DFT results

C₂₂H₂₄S₄ in P1̄ was studied in r²SCAN+rVV10, where its volume per atom equals 9.8 Å³/atom. When C22H24S4 (P-1) is measured, the volume is 10.50 Å³/atom (293 K, diffraction).
PtIr₃Al₄ in Im3̄m was studied in WC, where its DOS within ~0.2 eV of EF equals 0.542 states/eV per atom.
C₁₈H₄Cl₄As₄S₄ in P1̄ (uniaxially strained by +3% along [001], zero transverse strain) was studied in HSE06+D3(BJ) (remark: doubtful), where its directional harmonic mean hole mass ⟨1/mh*⟩⁻¹ equals 2.742 m₀.
PbMgSn₃Se₂Te₃ in Amm2 (biaxially strained by -0.5% in the (001) plane) was studied in DFT-PBEsol, where its volume per atom equals 28.4 Å³/atom.
Mn3Rh in P-4m2 (+1.8% shear strain between [001] and [110]) was studied in MACE-MPA-0 (machine-learned potential), where its elastic strain energy equals 1.685 meV/atom and its σ_shear equals 2.341 GPa.
MgHfPb₂O₆ in F4̄3m was studied in RPA@r²SCAN, where its ΔEf equals -1.86 eV per atom.
Within MACE-MPA-0 (machine-learned potential), HfMoZr₄N₆ in Pm (+2.4% uniaxial deformation along [001]) is found to have a volume per atom of 12.0 Å³/atom.
Within DFT (LDA), ordered CdSe₀.₈Te₀.₂ in I4/mmm is found to have a DOS within ~0.2 eV of EF of 0.317 states/eV per atom.